Calculated properties

RhTi3 (space group Cmcm, no. 63) by PBEsol+DMFT -> largest lasting moment of a d shell in the paramagnet 0.200 μB, largest instantaneous moment of a d shell 1.681 μB, mass enhancement of the quasiparticles 1.201
NaRhTe2 (space group R-3m) by r²SCAN+D3(BJ)-ATM (remark: doubtful) -> mean electronic relative permittivity 15.51, long-wavelength refractive index (mean over directions) 3.938
ordered BaAgAs0.5Sb0.5 (space group P-6m2, no. 187) by B3LYP -> volume 31.6 Å³ per atom
Cu4ZnAl (space group C2/m), +1.5% biaxial strain in the (100) plane, other dimensions held by hybrid DFT (HSE06) -> theoretical band gap 0.00 eV
RbNbO3 (space group R3m) by DFT (PBEsol) -> density 5.606 g/cm³, mean distance to the nearest neighbour 2.073 Å, lattice constant a 5.739 Å, lattice constant c 7.053 Å, mean distance from the Rb site to its 12 nearest neighbours 2.874 Å
ZnMoV2 (space group Immm, no. 71) by hybrid DFT (HSE06) -> density of states within about 0.4 eV of the Fermi level 0.531 states/eV per atom, highest zone-centre vibration of the computed cell 292.9 cm⁻¹
In2CuPtTi2 (space group P-6m2, no. 187) by DFT (PBEsol) -> volume 16.6 Å³ per atom
InLaAgSr (space group P4mm, no. 99) by optB88-vdW -> density of states within about 0.2 eV of the Fermi level 0.800 states/eV per atom
ordered Ga0.5Al0.5S (space group P-6m2, no. 187) by rVV10 -> mean electron effective mass 0.61 electron masses
PNO2F6 (space group Cmmm, no. 65), under 0.5 GPa pressure by HSE06+D3 -> theoretical smallest direct gap 5.427 eV
Ti2AuH2 (space group I4/mmm) by DFT (LDA) -> density of states within about 0.2 eV of the Fermi level 0.784 states/eV per atom
MoN2F4 (space group P-1, no. 2), +1.6% uniaxial strain parallel to [100] by hybrid DFT (HSE06) -> net magnetic moment 0.29 μB per atom
CoLi3O4 (space group Cmmm, no. 65) by LAK (remark: not the ground state) -> largest spin moment on one atom 1.369 μB
WC-type MoN (space group P-6m2), +1.5% shear strain between [1-100] and [11-20] by PBEsol+DMFT -> theoretical band gap 0.00 eV [expt.: unstrained MoN (hexagonal, ordered, P63mc): band gap = 0 eV (a metal, no gap)]
PdPtEu4 (space group C2/m, no. 12) by hybrid DFT (HSE06) -> density of states within about 0.2 eV of the Fermi level 0.367 states/eV per atom, spin polarisation near the Fermi level 10.02 %, largest spin moment on one atom 6.960 μB
CuNbB (space group P-62m, no. 189) by hybrid DFT (HSE06) -> theoretical band gap 0.00 eV
Cd3Se2Te (space group Pmm2, no. 25) by evGW@r²SCAN -> theoretical smallest direct gap 1.432 eV
TaNi6Sn (space group P4/mmm) by DFT (PBEsol) -> theoretical band gap 0.00 eV
CaCo2SiSn (space group I4mm, no. 107) by DFT (PBEsol) -> elastic constant C33 137.3 GPa, elastic constant C44 64.52 GPa, Poisson's ratio (Hill average) 0.257, longitudinal speed of sound in a polycrystal 5.427 km/s, transverse speed of sound in a polycrystal 3.104 km/s, elastic Debye temperature 401.0 K
ZrLu2Mg2 (space group I4/mmm, no. 139) by PET-OMAD-S (machine-learned potential) (remark: without LO-TO splitting) -> highest zone-center phonon frequency 240 cm⁻¹
platinum diselenide (PtSe2) (space group Fd-3m, no. 227) by DFT (r2SCAN) (remark: doubtful) -> mean lattice thermal conductivity at 300 K 24.42 W/(m K), mean lattice thermal conductivity at 300 K with a single isotope of each element 25.24 W/(m K) [expt.: PtSe2 (P-3m1): thermal conductivity = 4.6 W/(m K) (give or take 0.7, along c, at room temperature, by frequency-domain thermoreflectance, on a bulk crystal)]
In2BNP2 (space group Cm, no. 8) by DFT (r2SCAN) -> volume 17.1 Å³ per atom
Pb2BiInS5 (space group Cmc21) by hybrid DFT (HSE06) -> lowest optical phonon at the zone centre (negative if imaginary) 16.39 cm⁻¹
Zn4FeMn (space group P4/mmm, no. 123) by DFT (r2SCAN) -> lowest optical phonon at the zone centre (negative if imaginary) 86.24 cm⁻¹